Calculated properties

β-B₃Si by r2SCAN+rVV10//rev-vdW-DF2 (remark: not checked against measurements) => formation enthalpy 0.0 eV atom⁻¹
Al₃Hf₄ in P6/mmm by optB88-vdW//rev-vdW-DF2 => formation enthalpy -0.4 eV atom⁻¹
γ-Cu₅Zn₈ by r2SCAN+rVV10//rev-vdW-DF2 (remark: not checked against measurements) => formation enthalpy -0.1 eV atom⁻¹; vs measured: formation enthalpy -158 kJ/mol, or -0.126 eV/atom (298 K)
tetragonal H₂Ti by rev-vdW-DF2 (remark: not checked against measurements) => formation enthalpy -0.5 eV atom⁻¹; vs measured: formation enthalpy -144 kJ/mol, or -0.499 eV per atom (the most negative of five values that differ by 15%)
Nb2N in P-31m by r2SCAN meta-GGA => formation enthalpy -1.1 eV atom⁻¹; vs measured: formation enthalpy -255.6 kJ/mol, or -0.8832 eV/atom (298.15 K, combustion bomb calorimetry)
CTi₂ in Fd-3m by RPBE//rev-vdW-DF2 (remark: not checked against measurements) => formation enthalpy -0.7 eV atom⁻¹
MoI2 in Cmce by r2SCAN+rVV10//rev-vdW-DF2 (remark: not checked against measurements) => formation enthalpy (from solid Mo and I₂ gas) -0.7 eV atom⁻¹
MnP-type PW by rev-vdW-DF2 (remark: not checked against measurements) => formation enthalpy (from solid W and black phosphorus) -0.4 eV atom⁻¹